compound & space group & case & functional & remark & result & expt. \\
\hline
TaSe2 & #166 & +2.4% [1-100] uniaxial strain & r²SCAN+D3(BJ) & - & unit cell dimension c 19.14 Å; density ρ 8.241 g/cm³; average nearest-neighbor distance ⟨dNN⟩ 2.594 Å; shortest Ta–neighbor distance in the first coordination shell 2.594 Å; largest Ta–ligand distance in the first coordination shell 2.605 Å; average transverse strain -0.422 % & unstrained TaSe2 (3R, R-3m): a = 3.428, c = 19.1 Å (phase reported at Ta excess x 0.03-0.25); unstrained TaSe2 (CdCl2 type, R-3m): density = 8.593 g/cm³ (powder, X-ray density) \\
SrFe2Se6 & #162 & - & DFT (PBEsol) & doubtful & unit cell dimension c 5.543 Å & - \\
ZnSe & #136 & (100) plane strained biaxially by -0.75% & HSE06 hybrid DFT & - & unit cell dimension c 4.018 Å; density ρ 4.946 g/cm³; average nearest-neighbor distance ⟨dNN⟩ 2.438 Å; shortest Zn–neighbor distance in the first coordination shell 2.438 Å; largest Zn–ligand distance in the first coordination shell 2.508 Å; strain perpendicular to the (100) plane 0.902 % & unstrained ZnSe (cubic, F-43m): density = 5.26 g/cm³ \\
beta-Nb2C & - & -3% [11-20] uniaxial strain & r2SCAN meta-GGA & - & unit cell dimension c 4.987 Å; density ρ 7.895 g/cm³; average nearest-neighbor distance ⟨dNN⟩ 2.157 Å; shortest Nb–neighbor distance in the first coordination shell 2.153 Å; largest Nb–ligand distance in the first coordination shell 2.217 Å; average transverse strain 0.949 % & unstrained Nb2C (Mo2C type, hexagonal, P63/mmc): density = 7.85 g/cm³ (calculated from the lattice); unstrained Nb2C (hexagonal, P-31m): a = 5.417, c = 4.972 Å \\
ε-InSe & - & +3.6% [11-20] uniaxial strain & HSE06+D3 & - & unit cell dimension c 16.95 Å; density ρ 5.270 g/cm³; average nearest-neighbor distance ⟨dNN⟩ 2.638 Å; shortest In–neighbor distance in the first coordination shell 2.638 Å; largest In–ligand distance in the first coordination shell 2.792 Å; average transverse strain -1.018 % & unstrained InSe (phase not stated): density = 5.55 g/cm³; unstrained InSe (ε, P-6m2): c = 16.7 Å \\
C4Cl3CoO4Si & #146 & -0.75% [11-20] uniaxial strain & HSE06+D3 & - & unit cell dimension c 8.975 Å; density ρ 1.954 g/cm³; average nearest-neighbor distance ⟨dNN⟩ 1.469 Å; shortest O–neighbor distance in the first coordination shell 1.135 Å; largest O–ligand distance in the first coordination shell 1.142 Å; average transverse strain 0.329 % & - \\
chalcopyrite AgAlS2 & #122 & (100) plane strained biaxially by +2% & HSE06 hybrid DFT & - & unit cell dimension c 10.59 Å; density ρ 3.817 g/cm³; average nearest-neighbor distance ⟨dNN⟩ 2.346 Å; shortest S–neighbor distance in the first coordination shell 2.265 Å; largest S–ligand distance in the first coordination shell 2.591 Å; strain perpendicular to the (100) plane -2.572 % & unstrained AgAlS2 (chalcopyrite, I-42d): a = 5.707, c = 10.28 Å (298 K), density = 3.94 g/cm³ \\
PdPt2Sb2 & #166 & +2% [11-20] uniaxial strain & r2SCAN meta-GGA & - & unit cell dimension c 21.23 Å; density ρ 12.29 g/cm³; average nearest-neighbor distance ⟨dNN⟩ 2.655 Å; shortest Sb–neighbor distance in the first coordination shell 2.623 Å; largest Sb–ligand distance in the first coordination shell 2.825 Å; average transverse strain -0.834 % & - \\
MoMnAs & #129 & -1.5% [100] uniaxial strain & DFT (PBEsol) & - & unit cell dimension c 6.344 Å; density ρ 8.336 g/cm³; average nearest-neighbor distance ⟨dNN⟩ 2.513 Å; shortest Mn–neighbor distance in the first coordination shell 2.450 Å; largest Mn–ligand distance in the first coordination shell 2.784 Å; average transverse strain 0.667 % & - \\
BaLiSi & #194 & - & DFT (PBEsol) & doubtful & unit cell dimension c 8.520 Å & - \\
Zr2OsCo & #166 & (110) plane strained biaxially by -3% & DFT (PBEsol) & not the ground state & unit cell dimension c 11.22 Å; density ρ 11.20 g/cm³; average nearest-neighbor distance ⟨dNN⟩ 2.692 Å; shortest Os–neighbor distance in the first coordination shell 2.700 Å; largest Os–ligand distance in the first coordination shell 2.803 Å; strain perpendicular to the (110) plane 3.146 % & - \\
CuAuSn & #139 & +2.4% [100] uniaxial strain & r2SCAN meta-GGA & - & unit cell dimension c 12.65 Å; density ρ 11.50 g/cm³; average nearest-neighbor distance ⟨dNN⟩ 2.676 Å; shortest Au–neighbor distance in the first coordination shell 2.632 Å; largest Au–ligand distance in the first coordination shell 2.957 Å; average transverse strain -0.734 % & - \\
BaCu2O2 & #141 & -1% [100] uniaxial strain & r2SCAN meta-GGA & - & unit cell dimension c 10.10 Å; density ρ 6.000 g/cm³; average nearest-neighbor distance ⟨dNN⟩ 1.992 Å; shortest Ba–neighbor distance in the first coordination shell 2.624 Å; largest Ba–ligand distance in the first coordination shell 2.869 Å; average transverse strain 0.257 % & unstrained BaCu2O2 (I41/amd): a = 5.722, c = 10.064 Å (diffraction) \\
LiGe2 & #166 & +2% [0001] uniaxial strain & r2SCAN meta-GGA & doubtful & unit cell dimension c 13.59 Å; shortest Li–neighbor distance in the first coordination shell 2.767 Å; largest Li–ligand distance in the first coordination shell 2.869 Å & - \\
Ni3Au4 & #139 & +1.2% [100] uniaxial strain & DFT (PBEsol) & - & unit cell dimension c 24.15 Å; density ρ 16.14 g/cm³; average nearest-neighbor distance ⟨dNN⟩ 2.554 Å; shortest Au–neighbor distance in the first coordination shell 2.621 Å; largest Au–ligand distance in the first coordination shell 2.917 Å; average transverse strain -0.568 % & - \\
Sr2PtAuGa12 & #139 & (100) plane strained biaxially by +1% & r2SCAN meta-GGA & - & unit cell dimension c 16.28 Å; density ρ 7.309 g/cm³; average nearest-neighbor distance ⟨dNN⟩ 2.655 Å; shortest Au–neighbor distance in the first coordination shell 2.667 Å; largest Au–ligand distance in the first coordination shell 2.667 Å; strain perpendicular to the (100) plane -0.981 % & - \\
Ba2LuWO6 & #123 & -1% [100] uniaxial strain & r2SCAN meta-GGA & - & unit cell dimension c 8.292 Å; density ρ 8.303 g/cm³; average nearest-neighbor distance ⟨dNN⟩ 2.187 Å; shortest Ba–neighbor distance in the first coordination shell 2.881 Å; largest Ba–ligand distance in the first coordination shell 3.017 Å; average transverse strain 0.232 % & - \\
TaS2 & #166 & -1% [11-20] uniaxial strain & r²SCAN+D3(BJ) & - & unit cell dimension c 18.14 Å; density ρ 6.920 g/cm³; average nearest-neighbor distance ⟨dNN⟩ 2.461 Å; shortest S–neighbor distance in the first coordination shell 2.461 Å; largest S–ligand distance in the first coordination shell 2.466 Å; average transverse strain 0.198 % & unstrained TaS2 (hexagonal, P63/mmc): density = 6.86 g/cm³ \\
Sc2CoAl4Ge2 & I4/mmm & -3.6% biaxial strain in the (100) plane & r2SCAN meta-GGA & - & unit cell dimension c 18.09 Å; density ρ 4.671 g/cm³; average nearest-neighbor distance ⟨dNN⟩ 2.478 Å; shortest Ge–neighbor distance in the first coordination shell 2.646 Å; largest Ge–ligand distance in the first coordination shell 2.825 Å; strain perpendicular to the (100) plane 1.726 % & - \\
SrCaMg2Cu4 & #123 & -2% [100] uniaxial strain & r2SCAN meta-GGA & - & unit cell dimension c 26.70 Å; density ρ 4.546 g/cm³; average nearest-neighbor distance ⟨dNN⟩ 2.738 Å; shortest Cu–neighbor distance in the first coordination shell 2.488 Å; largest Cu–ligand distance in the first coordination shell 2.748 Å; average transverse strain 0.810 % & - \\
WAl5 & #155 & (10-10) plane strained biaxially by +2% & r2SCAN meta-GGA & - & unit cell dimension c 13.39 Å; density ρ 5.668 g/cm³; average nearest-neighbor distance ⟨dNN⟩ 2.745 Å; shortest W–neighbor distance in the first coordination shell 2.752 Å; largest W–ligand distance in the first coordination shell 2.867 Å; strain perpendicular to the (10-10) plane -1.044 % & unstrained WAl5 (δ, hexagonal, P63): density = 5.71 g/cm³ (X-ray) \\
FeCo2Ga4 & I4/mmm & +1.2% biaxial strain in the (001) plane & DFT (PBEsol) & doubtful & unit cell dimension c 5.614 Å & - \\
Ta7Pt6 & #166 & -0.5% [11-20] uniaxial strain & r2SCAN meta-GGA & - & unit cell dimension c 27.73 Å; density ρ 18.65 g/cm³; average nearest-neighbor distance ⟨dNN⟩ 2.675 Å; shortest Pt–neighbor distance in the first coordination shell 2.562 Å; largest Pt–ligand distance in the first coordination shell 3.174 Å; average transverse strain 0.122 % & - \\
NbZr2Te3SSe2 & #8 & - & r²SCAN+D3(BJ) & doubtful: two programs disagree under rVV10 & unit cell dimension c 9.439 Å & - \\
Ca3NiMnO6 & #167 & (11-20) plane strained biaxially by -2.4% & r2SCAN meta-GGA & not the ground state & unit cell dimension c 10.26 Å; density ρ 4.479 g/cm³; average nearest-neighbor distance ⟨dNN⟩ 2.027 Å; shortest Ni–neighbor distance in the first coordination shell 2.077 Å; largest Ni–ligand distance in the first coordination shell 2.108 Å; strain perpendicular to the (11-20) plane 1.669 % & unstrained Ca3NiMnO6 (K4CdCl6 type, R-3c): a = 9.096, c = 10.567 Å \\
USb2 & P4/nmm & +1% uniaxial strain along [100] & DFT (PBEsol) & - & unit cell dimension c 8.499 Å; density ρ 10.39 g/cm³; average nearest-neighbor distance ⟨dNN⟩ 3.052 Å; shortest Sb–neighbor distance in the first coordination shell 3.009 Å; largest Sb–ligand distance in the first coordination shell 3.212 Å; average transverse strain -0.411 % & unstrained USb2 (Fe2As type, P4/nmm): a = 4.27, c = 8.75 Å (x-ray diffraction); unstrained USb2 (tetragonal, P4/nmm): density = 10.04 g/cm³ \\
Pt2NiSi2 & #156 & - & r2SCAN meta-GGA & doubtful & unit cell dimension c 12.38 Å & - \\
Al6C3N2 & #166 & -0.5% [1-100] uniaxial strain & r2SCAN meta-GGA & - & unit cell dimension c 40.23 Å; density ρ 3.060 g/cm³; average nearest-neighbor distance ⟨dNN⟩ 1.896 Å; shortest Al–neighbor distance in the first coordination shell 1.815 Å; largest Al–ligand distance in the first coordination shell 2.006 Å; average transverse strain 0.137 % & unstrained Al6C3N2 (R-3m): a = 3.248, c = 40.03 Å (X-ray diffraction), density = 3.076 g/cm³ (X-ray density, X-ray diffraction) \\
RbLiSe & #129 & -1.2% [100] uniaxial strain & DFT (PBEsol) & - & unit cell dimension c 7.472 Å; density ρ 3.700 g/cm³; average nearest-neighbor distance ⟨dNN⟩ 2.885 Å; shortest Rb–neighbor distance in the first coordination shell 3.396 Å; largest Rb–ligand distance in the first coordination shell 4.005 Å; average transverse strain 0.306 % & - \\
dimorphite (As4S3) & #62 & - & HSE06+D3 & doubtful: the cell may not be fully relaxed & unit cell dimension c 10.57 Å; density ρ 3.263 g/cm³ & a = 11.21, b = 9.9, c = 6.58 Å (diffraction, on the paper's own axes), density = 3.51 g/cm³ (dimorphite I) \\
Ti2ZrSeTe5 & #156 & - & r²SCAN+D3(BJ) & doubtful & unit cell dimension c 19.68 Å & - \\
Ba3As2Sb & P-62m & -3.6% biaxial strain in the (10-10) plane & HSE06 hybrid DFT & - & unit cell dimension c 6.394 Å; density ρ 5.119 g/cm³; average nearest-neighbor distance ⟨dNN⟩ 2.987 Å; shortest As–neighbor distance in the first coordination shell 2.555 Å; largest As–ligand distance in the first coordination shell 2.555 Å; strain perpendicular to the (10-10) plane 3.302 % & - \\